Calculated properties

Compound, Space group, System, Theory, Remark, Highest-frequency Γ mode without LO–TO splitting [cm-1], expt.
Ti4ZrN5, I4/m, -, GFN1-xTB (tight binding), without LO-TO splitting, 523, -
rutile (TiO2), -, +3% [110] uniaxial strain, DFT-PBEsol, without LO-TO splitting, 770, "unstrained TiO2 (rutile, P42/mnm): highest zone-centre phonon 826 cm⁻¹ (single crystal, B2g mode)"
HfSiC2, R3m, -, PET-OMat-S (machine-learned potential), without LO-TO splitting, 762, -
Cd2MgSSe2, Imm2, -3.6% biaxial (001) strain at constant perpendicular cell length, DFT (LDA), doubtful; without LO-TO splitting, 402, -
Sr3SiSe, P3m1, -, DFT-PBE, without LO-TO splitting, 250, -
wurtzite CdTe, -, -, DFT-PBE, without LO-TO splitting, 135, CdTe (F-43m): highest zone-centre phonon 141 cm⁻¹ (Raman scattering)
hexagonal La2O2S, -, "(0001) biaxial strain, ε = +1.5%", MACE-MPA-0 (machine-learned potential), without LO-TO splitting, 383, -
A-La2O3, -, +1% [11-20] uniaxial strain, DFT-PBEsol, without LO-TO splitting, 439, "unstrained La2O3 (P-3m1): highest zone-centre phonon 408 cm⁻¹ (single crystal, Raman spectroscopy)"
Hg2SSe, P-4m2, in the unit cell of Cd2SSe, DFT-PBEsol, without LO-TO splitting, 238, -
HfO2, Pca2_1, "[100] axis strained by +2%, remaining dimensions unchanged", DFT-PBEsol, without LO-TO splitting, 724, unstrained HfO2 (P21/c): highest zone-centre phonon 773 cm⁻¹ (Raman scattering)
Fe2SbTe, P-6m2, -, DFT-PBEsol, without LO-TO splitting, 237, -
PtPd, P4/mmm, in the unit cell of PdNi, EAM (force field), without LO-TO splitting, 243, -
TaSbO5, I4mm, -, CHGNet 0.3.0 (machine-learned potential), without LO-TO splitting, 941, -
anatase-type SnO2, I41/amd, -, DFT-r2SCAN, without LO-TO splitting, 748, "SnO2 (rutile, P42/mnm): highest zone-centre phonon 782 cm⁻¹ (single crystal, B2g, Raman active)"
Fe2Pd, C2/c, -, MACE-MPA-0 (machine-learned potential), without LO-TO splitting, 214, -
zincblende CdS, -, -, DFT-r2SCAN, without LO-TO splitting, 230, "CdS (F-43m): highest zone-centre phonon 246 cm⁻¹ (film, 4.1 nm, 100 K, in situ resonant Raman)"